{"formula": "Cs₃TaO₂S₂", "sg": "Imm2", "xc": "r2SCAN", "lattice constant a [Å]": 6.766, "lattice constant b [Å]": 10.91, "density [g/cm³]": 3.952, "mean distance to the nearest neighbour [Å]": 2.448, "shortest distance from O to its first shell of neighbours [Å]": 1.811, "longest distance from O to its first shell of neighbours [Å]": 1.811}
{"formula": "LaCo3Pd2", "sg": "Cmmm", "case": "-1% uniaxial strain along [010]", "xc": "PBEsol+DMFT", "largest lasting moment of a d shell in the paramagnet [μB]": 1.222, "largest instantaneous moment of a d shell [μB]": 1.727, "mass enhancement of the quasiparticles": 3.437}
{"formula": "NbNiSn", "sg": "F4̄3m", "xc": "PBEsol", "calculated band gap [eV]": 0.00}
{"formula": "RbTlPdF3Br", "sg": "Pm", "xc": "SevenNet-l3i5 (machine-learned potential)", "shear modulus (Hill average) [GPa]": 5.88, "Young's modulus (Hill average) [GPa]": 15.40, "highest zone-centre vibration of the computed cell [cm⁻¹]": 444.3, "energy of mixing from Rb2PdF3Br and Tl2PdF3Br in the Amm2 structure [meV/atom]": -3.163, "Poisson's ratio (Hill average)": 0.310, "longitudinal speed of sound in a polycrystal [km/s]": 2.027}
{"formula": "P", "sg": "Amm2", "case": "-1% biaxial strain in the (001) plane", "xc": "r2SCAN+D3(BJ)", "energy relative to the unstrained cell [meV/atom]": 1.669, "mean in-plane stress, positive in tension [GPa]": -1.238}
{"formula": "La2GeMoO8", "sg": "I-4", "case": "+2.4% biaxial strain in the (001) plane", "xc": "PBEsol", "remark": "without LO-TO splitting", "highest zone-center phonon frequency [cm-1]": 866}
{"formula": "ZnIn₂SiP₄", "sg": "I4̄2m", "xc": "B3LYP+SOC", "calculated smallest direct gap [eV]": 2.245}
{"formula": "YHfSb", "sg": "I4/mmm", "xc": "PBEsol", "density of states within about 0.4 eV of the Fermi level [states/eV per atom]": 0.911, "highest zone-centre vibration of the computed cell [cm⁻¹]": 186.9}
{"formula": "15R-SiC", "sg": "R3m", "case": "+0.8% uniaxial strain along [11-20]", "xc": "Tersoff (force field)", "remark": "without LO-TO splitting", "highest zone-center phonon frequency [cm-1]": 971, "experiment": "unstrained SiC (15R, R3m): highest zone-centre phonon = 965 cm⁻¹ (Raman)"}
{"formula": "SnSbSe", "sg": "Pmn2₁", "xc": "rev-vdW-DF2", "density of states within about 0.2 eV of the Fermi level [states/eV per atom]": 0.448}
{"formula": "chalcopyrite CuGaS₂", "sg": "I4̄2d", "case": "biaxial ε_∥ = +0.75%, (001) plane", "xc": "MS-PBEl", "calculated smallest direct gap [eV]": 0.974, "experiment": "unstrained CuGaS2 (chalcopyrite, I-42d): band gap = 2.44 eV"}
{"formula": "RbZnAlBr₆", "sg": "P312", "xc": "PBEsol", "bulk modulus [GPa]": 17}
{"formula": "CaMn2Bi2", "sg": "P21/m", "xc": "optB86b-vdW", "remark": "not the ground state", "density of states within about 0.2 eV of the Fermi level [states/eV per atom]": 0.686, "spin polarisation near the Fermi level [%]": -19.87, "largest spin moment on one atom [μB]": 3.360, "experiment": "CaMn2Bi2 (P-3m1): ordered moment = 3.85 μB (for Mn, at 5 K, by neutron diffraction, on a powder)"}
{"formula": "TaCrSiC₃", "sg": "P3m1", "xc": "PET-OMat-S (machine-learned potential)", "volume [Å³/atom]": 11.8}
{"formula": "Mg₃AlGaSe₆", "sg": "R3m", "xc": "MACE-MPA-0 (machine-learned potential)", "shear modulus (Hill average) [GPa]": 14.12, "Young's modulus (Hill average) [GPa]": 37.78, "elastic constant C11 [GPa]": 59.46, "elastic constant C12 [GPa]": 31.13, "elastic constant C13 [GPa]": 23.16, "elastic constant C33 [GPa]": 75.71}
{"formula": "Ba2SrLu4O9", "sg": "R3", "xc": "PBEsol", "static dielectric constant": 23.9}